Simulation summary

* SiS2 in P42/nmc: rev-vdW-DF2 atomic volume 20.8 A^3/atom; vs observed: SiS2 (I-42d): volume 21.34 Å³/atom (diffraction)
* RbKPt₂O₄ (010) surface in #38, 4.7 Å thick layer: TM density of electronic states g(E) within roughly 0.2 eV on either side of the Fermi level 0.527 states/eV per atom
* Zr4GeC2As in P-6m2: DFT (PBEsol) atomic volume 16.1 A^3/atom
* Nb₈Pd (001) surface in #69, 6.9 Å thick layer: r2SCAN+SOC (remark: doubtful: it includes the strain energy of another functional's geometry) surface energy 2.60 J m-2
* SiSe in Cmc21, sheet, 3 layers: MVS valence band maximum below the vacuum level 5.11 eV
* Ca2ZrSnN4 in P2/m, neutral Ca interstitial, 32-atom cell, from the pure elements: r2SCAN meta-GGA (remark: doubtful) E_form 6.68 eV
* CoNi2Sn4 in C2/m, (001) surface, 10.0 Å film: HSE06 hybrid DFT (remark: doubtful: it includes the strain energy of another functional's geometry) surface energy 0.89 J m-2
* Sc₄FeRh₃ in #139, neutral Fe vacancy, 32-atom simulation cell: DFT (PBEsol) density of electronic states g(E) within roughly 0.4 eV on either side of the Fermi level 0.473 states/eV per atom
* CaYAgS₃ in #11: MACE-MPA-0 (machine-learned potential) minimum optical phonon frequency ω_min at the Γ point (imaginary modes negative) 54.09 1/cm
* Sc2TeSe in P-6m2, (11-20) surface, 9.7 Å film: HSE06 hybrid DFT density of electronic states g(E) within roughly 0.2 eV on either side of the Fermi level 0.478 states/eV per atom
* SbSeCl in #166: r2SCAN+D4 atomic volume 28.5 A^3/atom
* BaCaAsF (100) surface in #129, 9.4 Å thick layer: HSE06 hybrid DFT calculated E_gap 1.49 eV